First-principles data

crystal & space group & system & functional & remark & result & measured \\
\hline
Ca2Ag3Ga & R-3m & - & DFT (r2SCAN) & - & near-Fermi-level density of states (DOS, window half-width ≈ 0.2 eV) 0.533 states/eV per atom; modulus of rigidity (Hill average) 24.30 GPa; Hill-averaged Young's modulus 64.36 GPa; elastic stiffness constant C$_{11}$ 106.1 GPa; elastic stiffness constant C$_{12}$ 46.95 GPa; elastic stiffness constant C$_{13}$ 38.23 GPa & - \\
L10 NiFe & P4/mmm & - & rev-vdW-DF2+SOC & - & near-Fermi-level density of states (DOS, window half-width ≈ 0.2 eV) 0.645 states/eV per atom; largest local magnetic moment (spin contribution) 2.494 Bohr magnetons; maximum absolute site-resolved orbital moment m$_{orb}$ 0.047 Bohr magnetons & NiFe (alloy, Fm-3m): ordered moment = 2.6 μB (for Fe, neutron diffuse scattering) \\
Hf$_{5}$N$_{4}$ & R$\bar{3}$m & - & DFT (PBEsol) & - & near-Fermi-level density of states (DOS, window half-width ≈ 0.2 eV) 0.464 states/eV per atom & - \\
URuGa$_{5}$ & P4/mmm & - & DFT (PBEsol) & not the ground state & near-Fermi-level density of states (DOS, window half-width ≈ 0.2 eV) 0.840 states/eV per atom; spin polarisation near the Fermi level 5.39 % & - \\
Ca2HfZr3Ir4 & C222 & - & vdW-DF-cx & - & near-Fermi-level density of states (DOS, window half-width ≈ 0.2 eV) 0.702 states/eV per atom & - \\
BaPdNiAl$_{5}$ & Imm2 & - & DFT (r2SCAN) & - & near-Fermi-level density of states (DOS, window half-width ≈ 0.2 eV) 0.308 states/eV per atom & - \\
TiCr$_{5}$Ga$_{2}$ & P$\bar{4}$m2 & - & DFT (PBEsol) & - & near-Fermi-level density of states (DOS, window half-width ≈ 0.2 eV) 0.787 states/eV per atom & - \\
Ru$_{3}$CuAl$_{2}$ & P3m1 & - & DFT (LDA) & - & near-Fermi-level density of states (DOS, window half-width ≈ 0.2 eV) 0.844 states/eV per atom & - \\
In$_{5}$N$_{2}$Sb$_{3}$ & Imm2 & external pressure of 1 GPa & v2-sregTM & - & near-Fermi-level density of states (DOS, window half-width ≈ 0.2 eV) 0.259 states/eV per atom & - \\
B2 RhAl & - & +1% (110) biaxial strain & DFT (PBEsol) & - & near-Fermi-level density of states (DOS, window half-width ≈ 0.2 eV) 0.323 states/eV per atom; mean Fermi velocity ⟨v$_{F}$⟩ 5.121 10⁵ m/s; E$_{strain}$ 2.881 meV/atom; average of the two in-plane principal stresses (tension taken as positive) 3.544 GPa & - \\
Ti$_{4}$CrN$_{4}$ & I4/m & ε$_{biax}$ = +3.6% in the (001) plane, all other strains zero & HISS & - & near-Fermi-level density of states (DOS, window half-width ≈ 0.2 eV) 0.289 states/eV per atom; spin polarisation near the Fermi level 13.09 %; largest local magnetic moment (spin contribution) 3.038 Bohr magnetons; E$_{strain}$ 39.53 meV/atom; average of the two in-plane principal stresses (tension taken as positive) 15.67 GPa & - \\
Cr$_{5}$Ir & P4/mmm & - & MS2 & doubtful: the run may have ended in a false, metastable or unconverged electronic or spin state & near-Fermi-level density of states (DOS, window half-width ≈ 0.2 eV) 0.872 states/eV per atom; spin polarisation near the Fermi level 13.85 %; largest local magnetic moment (spin contribution) 1.336 Bohr magnetons & - \\